Computed values

LaRh2Cu4 [I4/mmm], neutral La-on-Rh antisite, 28-atom cell / HSE12 / density of states within about 0.4 eV of the Fermi energy: 0.433 states/eV per atom
Ni₃Pd₂CoMn₂ [#25], neutral V_Ni center (next to 4 Mn, 2 Ni and 6 Pd), 32-atom supercell / DFT (r2SCAN) / density of states within about 0.4 eV of the Fermi energy: 0.610 states/eV per atom / spin polarisation of the electronic states near the Fermi level: -47.85 % / M_tot per cell: 48.92 μB / largest atomic spin magnetic moment: 4.032 μB
3R-TaSe2 [R3m] / HSE06+D3(BJ) / density of states within about 0.4 eV of the Fermi energy: 0.528 states/eV per atom
AlNi₂Ti₂ [#127], Ag_Ni center, sublattice concentration 1/12 / HSE12s / density of states within about 0.4 eV of the Fermi energy: 0.473 states/eV per atom
Ti (titanium) [#191], Ag_Ti center (14-fold site), sublattice concentration 1/36 / hybrid DFT (HSE06) (remark: doubtful: the average over energy may be far from the value at the Fermi level itself, and can even change the other way) / density of states within about 0.4 eV of the Fermi energy: 0.662 states/eV per atom
Al₂NiNb [#123], Si_Al center, sublattice concentration 1/16 / rVV10 / density of states within about 0.4 eV of the Fermi energy: 0.399 states/eV per atom
AlRh₆V [#123], neutral Hᵢ center, 32-atom supercell / r2SCAN+SOC / density of states within about 0.4 eV of the Fermi energy: 0.727 states/eV per atom
Sr4Nb3O10 [I4/mmm], Y substituting for Sr (9-fold site), 1 in 8 / DFT (r2SCAN) / density of states within about 0.4 eV of the Fermi energy: 0.282 states/eV per atom
Hf₂Co₄SiGe₃ [#38] / DFT (r2SCAN) / density of states within about 0.4 eV of the Fermi energy: 0.563 states/eV per atom / mixing energy relative to Co₂HfSi₂ and Co₂HfGe₂ in the I4/mmm structure: 0.010 meV/atom
Rh₂MoZr₃ [#123] / MS-PBEl / density of states within about 0.4 eV of the Fermi energy: 0.666 states/eV per atom
RuPt2O6 [P-31m] / rVV10 / density of states within about 0.4 eV of the Fermi energy: 0.396 states/eV per atom / spin polarisation of the electronic states near the Fermi level: -69.41 % / Hill-averaged shear modulus G_H: 44.68 GPa / isotropic Young's modulus in the Voigt–Reuss–Hill (VRH) scheme: 113.7 GPa / C11: 313.9 GPa / C12: 110.6 GPa
Hf₂Ge [#140] / hybrid DFT (HSE06) / density of states within about 0.4 eV of the Fermi energy: 0.277 states/eV per atom
TiHf₃C₂N₂ [#123], neutral V_C center (next to 6 Hf), 32-atom supercell / DFT (r2SCAN) / density of states within about 0.4 eV of the Fermi energy: 0.322 states/eV per atom
Au₇K₄Ge₂ [#166], Al_Ge center, sublattice concentration 1/4 / N12 / density of states within about 0.4 eV of the Fermi energy: 0.250 states/eV per atom
Ga₃CuPd₄Y₂ [#21] / hybrid DFT (HSE06) / density of states within about 0.4 eV of the Fermi energy: 0.400 states/eV per atom
MoWNbS₆ [#156], neutral Sᵢ center, 36-atom supercell / DFT (LDA) (remark: doubtful: the cell, or its vacuum, may be too small for this result) / density of states within about 0.4 eV of the Fermi energy: 0.310 states/eV per atom
NiPt [C2/m] / DFT (r2SCAN) / density of states within about 0.4 eV of the Fermi energy: 1.052 states/eV per atom / spin polarisation of the electronic states near the Fermi level: -63.71 % / largest atomic spin magnetic moment: 0.923 μB; vs measured: Ni0.5Pt0.5 (alloy, Fm-3m): ordered moment 0.28 μB (for Ni, magnetic diffuse neutron scattering)
AlInZr₆ [#200], neutral V_In center, 32-atom supercell / r2SCAN+SOC / density of states within about 0.4 eV of the Fermi energy: 1.105 states/eV per atom
MnFe9Pt2 [P4/mmm], Ru substituting for Fe (site 3 of 4), 1 in 36 / DFT (PBEsol) (remark: doubtful) / density of states within about 0.4 eV of the Fermi energy: 1.221 states/eV per atom / spin polarisation of the electronic states near the Fermi level: -11.85 % / M_tot per cell: 60.34 μB / largest atomic spin magnetic moment: 2.582 μB
Zr₇C₂N₅ [#2], O_N center (site 1 of 3), sublattice concentration 1/10 / DFT (PBEsol) / density of states within about 0.4 eV of the Fermi energy: 0.295 states/eV per atom
Ga₃AlRh₄Li₈ [#215], Cd_Ga center, sublattice concentration 1/6 / DFT (PBEsol) / density of states within about 0.4 eV of the Fermi energy: 0.330 states/eV per atom
Ga₁₁PdCa [#2], neutral V_Ga center (10-fold site), 26-atom supercell / hybrid DFT (HSE06) / density of states within about 0.4 eV of the Fermi energy: 0.296 states/eV per atom
W₃Si₅C₈ [#8], Al_Si center (site 5 of 5), sublattice concentration 1/10 / DFT (PBEsol) / density of states within about 0.4 eV of the Fermi energy: 0.233 states/eV per atom
Mn2Ag2AlS6 [C2/m] / DFT (PBEsol) / density of states within about 0.4 eV of the Fermi energy: 0.377 states/eV per atom / spin polarisation of the electronic states near the Fermi level: -86.86 % / largest atomic spin magnetic moment: 2.382 μB